Hf2N2Se (P-3m1) by WC (remark: doubtful: it includes the strain energy of another functional's geometry) -> relative energy vs. the P63/mmc polymorph 15.16 meV atom⁻¹
Sc2FePd (P4/mmm) by HSE06 -> cell volume per atom 16.4 Å3/atom
HfZrSnSe6 (R3) by r2SCAN+rVV10 (remark: without LO-TO splitting) -> maximum zone-center phonon frequency (no LO-TO splitting) 240 cm-1
W2Al (I4/mmm) by HSEsol+SOC -> cell volume per atom 15.2 Å3/atom
V2Mn (I4/mmm) by PET-OMat-S (machine-learned potential) -> K_0 213 GPa
NiAs-type BaO (P63/mmc), -2% biaxial strain in the (11-20) plane by PBEsol (remark: without LO-TO splitting) -> maximum zone-center phonon frequency (no LO-TO splitting) 439 cm-1 [measured: unstrained BaO (Fm-3m): highest zone-centre phonon 146 cm⁻¹ (infrared TO mode)]
Al2CO (I-42d) by r2SCAN -> ρ 3.046 g/cm³, average distance from each atom to its closest neighbor 1.923 Å, unit cell dimension a 4.413 Å, unit-cell parameter c 9.179 Å, average distance from the O site to its 4 nearest neighbors 1.964 Å [measured: Al2CO (wurtzite, P63mc): density 3.09 g/cm³ (X-ray density)]
Cd2HgSeTe2 (Imm2) by HSE06 -> theoretical band-gap energy 0.82 eV
PbZnSn2Se4 (C2/m) by PBEsol (remark: without LO-TO splitting) -> maximum zone-center phonon frequency (no LO-TO splitting) 163 cm-1
PdInO2 (R-3m) by HSE06 -> formation energy per atom -1.05 eV atom⁻¹
HfSi2GeO8 (Cmm2) by LDA -> formation energy per atom -2.96 eV atom⁻¹
CaAg3Zn2 (Cmmm) by r2SCAN+D3(BJ)-ATM -> cell volume per atom 18.8 Å3/atom
InAlAsBi (Pmmn) by HSEsol -> theoretical band-gap energy 0.00 eV
CdCN2 (R-3m) by HSE06 -> theoretical band-gap energy 3.63 eV
VRuF6 (R-3) by PBEsol -> cell volume per atom 12.3 Å3/atom
Sn5S2Se2Te (R3m) by LDA -> cell volume per atom 25.5 Å3/atom